Calculated properties

DFT (PBEsol) run on rhombohedral ordered Mg0.2Zn0.8S0.8Se0.2 in R3m finished: ρ = 3.994 g/cc, mean nearest-neighbor separation = 2.344 Å, lattice parameter a = 3.865 Å, lattice constant c = 47.53 Å, average distance from the Mg site to its 4 nearest neighbors = 2.414 Å
DFT (PBEsol) run on monoclinic Ta3HfSi4 in Pm finished: ρ = 11.18 g/cc, mean nearest-neighbor separation = 2.511 Å, lattice parameter a = 5.020 Å, b lattice parameter = 3.790 Å, lattice constant c = 6.507 Å, β (conventional cell) = 90.53 deg
DFT (PBEsol) run on cubic GaPtLi2 in F-43m, biaxially strained by +1.5% in the (110) plane finished: ρ = 8.348 g/cc, mean nearest-neighbor separation = 2.595 Å, minimum first-shell distance around Pt = 2.602 Å, maximum first-shell Pt–neighbour separation r_max = 2.640 Å, lattice strain Δd/d0 of the (110) planes = -1.120 %
PBE+D3(BJ) run on SbTaH8 in Pmmm finished: ρ = 5.731 g/cc, mean nearest-neighbor separation = 1.694 Å, lattice parameter a = 3.007 Å, b lattice parameter = 4.949 Å, lattice constant c = 6.052 Å, average distance from the H site to its first coordination shell = 1.631 Å
DFT (PBE) run on rhombohedral zinc metastannate (ZnSnO3) in R3c finished: ρ = 6.558 g/cc, mean nearest-neighbor separation = 2.033 Å, lattice parameter a = 5.350 Å, lattice constant c = 14.22 Å, average distance from the Sn site to its 3 nearest neighbors = 2.074 Å [experiment: a = 5.262, c = 14.003 Å (powder)]
DFT (PBEsol) run on rhombohedral WNb in R-3m finished: ρ = 13.53 g/cc, mean nearest-neighbor separation = 2.785 Å, lattice parameter a = 2.785 Å, lattice constant c = 15.16 Å, minimum W–neighbor distance d_min = 2.785 Å
DFT (PBE) run on cubic gold (Au) in Fm-3m finished: ρ = 18.23 g/cc, mean nearest-neighbor separation = 2.938 Å, lattice parameter a = 4.155 Å, average distance from the Au site to its 12 nearest neighbors = 2.938 Å [experiment: density 19.32 g/cm³ (cast), a = 4.08 Å (fcc)]
DFT (PBEsol) run on orthorhombic Zn5Pd5EuK in Cmm2 finished: ρ = 8.235 g/cc, mean nearest-neighbor separation = 2.648 Å, lattice parameter a = 5.571 Å, b lattice parameter = 9.460 Å, lattice constant c = 8.034 Å, average distance from the Zn site to its first coordination shell = 2.587 Å